{"formula": "ZrSSe", "sg": "P3̄m1, trigonal", "xc": "PBE+D3(BJ)", "V/N [A^3/atom]": 23}
{"formula": "ordered Mg₀.₅Zn₀.₅S", "sg": "Cm, monoclinic", "xc": "r2SCAN", "V/N [A^3/atom]": 21}
{"formula": "HfPtS4", "sg": "P2/m", "xc": "optB86b-vdW", "V/N [A^3/atom]": 20}
{"formula": "SnNiPF", "sg": "P4/mmm, tetragonal", "case": "pressure: 4 GPa", "xc": "PBE", "V/N [A^3/atom]": 16}
{"formula": "nickel beryllide", "sg": "Pm3̄m, cubic", "xc": "MACE-MPA-0 (machine-learned potential)", "V/N [A^3/atom]": 9}
{"formula": "SrFeCO₂", "sg": "P4/mmm, tetragonal", "xc": "CHGNet 0.3.0 (machine-learned potential)", "V/N [A^3/atom]": 12}
{"formula": "β-MoSi2", "sg": "P6222", "xc": "LDA", "V/N [A^3/atom]": 13, "measured": "MoSi2 (I4/mmm): volume 13.42 Å³/atom (diffraction)"}
{"formula": "Ba₂SnPbO₆", "sg": "I4/mmm, tetragonal", "xc": "r2SCAN", "V/N [A^3/atom]": 15}
{"formula": "NdNi₄Tl₂In₂", "sg": "P6₃/mmc, hexagonal", "xc": "PBE", "V/N [A^3/atom]": 19}
{"formula": "Ni₃Cu₃Sn₂", "sg": "Pm, monoclinic", "xc": "PBE", "V/N [A^3/atom]": 14}
{"formula": "ordered W₀.₅Mo₀.₅O₃", "sg": "P4/n, tetragonal", "case": "ε_biax = +1% in the (001) plane", "xc": "PBE", "V/N [A^3/atom]": 14}
{"formula": "NaRuO₂", "sg": "R3̄m, rhombohedral", "case": "ε_[0001] = -4.5%, uniaxial", "xc": "PET-OMat-S+D3(BJ) (machine-learned potential)", "V/N [A^3/atom]": 11, "measured": "unstrained NaRuO2 (R-3m): volume 10.84 Å³/atom (diffraction)"}
{"formula": "ordered Sc₀.₅Ga₀.₅N", "sg": "R3̄m, rhombohedral", "case": "ε_[112̄0] = +1.5%, uniaxial", "xc": "SevenNet-l3i5 (machine-learned potential)", "V/N [A^3/atom]": 11}
{"formula": "Co₄Cd₈C", "sg": "Fd3̄m, cubic", "xc": "PBE", "V/N [A^3/atom]": 17}
{"formula": "BiNbO4", "sg": "Pmn21", "xc": "PBE", "V/N [A^3/atom]": 18, "measured": "BiNbO4 (P-1): volume 13.55 Å³/atom (diffraction)"}
{"formula": "CdZn5O6", "sg": "Cm", "case": "+1.6% biaxial strain in the (100) plane", "xc": "PBE", "V/N [A^3/atom]": 13}
{"formula": "NbO", "sg": "Pm-3m", "xc": "AM05", "V/N [A^3/atom]": 12, "measured": "volume 12.44 Å³/atom (diffraction)"}
{"formula": "BaCoSO", "sg": "Cmcm", "case": "+1.5% uniaxial strain along [010]", "xc": "PBEsol", "V/N [A^3/atom]": 18}
{"formula": "Zr₃CN₂", "sg": "P3̄m1, trigonal", "xc": "MACE-MPA-0 (machine-learned potential)", "V/N [A^3/atom]": 12}
{"formula": "PbSi₂CGe₂", "sg": "P3m1, trigonal", "case": "ε_biax = +1.6% in the (0001) plane", "xc": "rVV10", "V/N [A^3/atom]": 20}
{"formula": "InGaAsSb", "sg": "Pmm2, orthorhombic", "case": "ε_biax = +0.8% in the (100) plane", "xc": "PBEsol", "V/N [A^3/atom]": 29}
{"formula": "hexagonal Ti₃Sn", "xc": "PBEsol", "V/N [A^3/atom]": 17}
{"formula": "FeTaO₂Se₂", "sg": "P2/m, monoclinic", "case": "ε_[001] = +0.75%, uniaxial", "xc": "PBEsol", "V/N [A^3/atom]": 16}
{"formula": "Cu4In3Sn", "sg": "Pmm2", "case": "-1% uniaxial strain along [100]", "xc": "PET-OMat-S (machine-learned potential)", "V/N [A^3/atom]": 18}
{"formula": "titanium orthosilicate", "sg": "F4̄3m, cubic", "case": "pressure: 1.5 GPa", "xc": "PBE", "V/N [A^3/atom]": 21}
{"formula": "ScIn2AlN4", "sg": "Pmm2", "xc": "PET-OMat-S (machine-learned potential)", "V/N [A^3/atom]": 12}
{"formula": "iron", "sg": "I4/mmm, tetragonal", "case": "ε_biax = -1% in the (001) plane", "xc": "PBE", "V/N [A^3/atom]": 11, "measured": "unstrained Fe (Im-3m): volume 11.84 Å³/atom (diffraction)"}
{"formula": "rubidium", "sg": "I4₁/amd, tetragonal", "xc": "PBE", "V/N [A^3/atom]": 96, "measured": "Rb (Im-3m): volume 88.56 Å³/atom (90 K, diffraction)"}
{"formula": "BaCr₂Bi₂O", "sg": "P4/mmm, tetragonal", "xc": "PBE", "V/N [A^3/atom]": 24}
{"formula": "Pb₃Nb₂SnO₉", "sg": "Pm, monoclinic", "xc": "r2SCAN", "V/N [A^3/atom]": 16}
{"formula": "Ge₂Si", "sg": "P3m1, trigonal", "xc": "LDA", "V/N [A^3/atom]": 21}
{"formula": "TaNbW₂S₈", "sg": "Cmmm, orthorhombic", "xc": "LDA", "V/N [A^3/atom]": 19}